Calculated properties

- Nb2SnC MAX phase (P63/mmc): vdW-DF2 lattice constant a 3.368 Å, lattice constant c 14.021 Å; vs measured: a = 3.24, c = 13.8 Å (MAX phase)
- L12 ScPt3: optB88-vdW lattice constant a 4.007 Å; vs measured: a = 3.958 Å (ordered Cu3Au type)
- scheelite-type PbWO4 (I41/a): rev-vdW-DF2 lattice constant a 5.492 Å, lattice constant c 12.086 Å; vs measured: a = 5.451, c = 12.034 Å (scheelite type)
- thallium mercury selenide Tl2Hg3Se4 (C2/c): PBEsol lattice constant a 11.937 Å, lattice constant b 6.950 Å, lattice constant c 13.183 Å, cell angle β 116.78 degrees
- sinoite (disilicon dinitride oxide): r2SCAN+D3 lattice constant a 8.860 Å, lattice constant b 5.476 Å, lattice constant c 4.841 Å; vs measured: a = 8.872, b = 5.492, c = 4.849 Å (diffraction, on the paper's own axes)
- BaV2O6·H2O (P212121): LAK lattice constant a 7.438 Å, lattice constant b 9.037 Å, lattice constant c 9.784 Å
- rutile iron difluoride (P42/mnm): revPBE+D3 (remark: D3 may have made this false) lattice constant a 4.710 Å, lattice constant c 3.369 Å; vs measured: a = 4.697, c = 3.309 Å (rutile)
- orthorhombic palladium diselenide: OFR2 lattice constant a 5.754 Å, lattice constant b 5.882 Å, lattice constant c 7.725 Å; vs measured: a = 5.741, b = 5.866, c = 7.691 Å (powder, on the paper's own axes)